Calculated properties

Within DFT-r2SCAN, NbCo2Ni [P4/mmm] is found to have a magnetic moment of 1.03 μ_B/atom. cubic K2ReBr6 [Fm-3m] was studied in DFT-PBE (remark: not the ground state), where its magnetic moment equals 0.33 μ_B/atom. Within DFT-PBEsol, Co$_7$Mn [P4/mmm] (biaxial ε$_∥$ = +1%, (001) plane) is found to have a magnetic moment of 1.86 μ_B/atom. As measured, unstrained MnSc2Se4 (Fd-3m) has a saturation moment per atom of 0.6786 μB (single crystal, in a saturating field, 0.5 K, pulsed-field magnetization to 23 T). spinel MnSc$_2$Se$_4$ (-4.5% strain along [001], no Poisson relaxation) was studied in DFT-PBEsol, where its magnetic moment equals 0.71 μ_B/atom. SSe$_3$V$_2$ [P3m1] (in the unit cell of W$_2$SSe$_3$) was studied in PBE+D3(BJ), where its magnetic moment equals 0.29 μ_B/atom. Within DFT-PBE, Ba$_2$Fe$_{12}$Ga$_2$Mn$_3$ [R$\bar{3}$m] is found to have a magnetic moment of 1.40 μ_B/atom. Within optB88-vdW, Fe$_2$Pt$_3$ [R$\bar{3}$m] (biaxial ε$_∥$ = -0.5%, (0001) plane) is found to have a magnetic moment of 1.17 μ_B/atom. Within DFT-PBEsol, O$_6$RuSnSr$_2$ [C2/m] is found to have a magnetic moment of 0.20 μ_B/atom. As measured, MnNi3 (Pm-3m) has a saturation moment per atom of 1.1 μB (Cu3Au type, 0 K, ordered). Within vdW-DF-cx, L12 MnNi3 [Pm-3m] is found to have a magnetic moment of 1.13 μ_B/atom. Within DFT-PBE, LiMnO$_2$ [P2/c] (shear strain of +4.5% between the [001] and [010] directions) is found to have a magnetic moment of 0.00 μ_B/atom. Within DFT-PBE, TiV2NbO8 [Cmmm] is found to have a magnetic moment of 0.25 μ_B/atom. F$_6$K$_2$LiMn [Fm$\bar{3}$m] was studied in r²SCAN+rVV10, where its magnetic moment equals 0.40 μ_B/atom.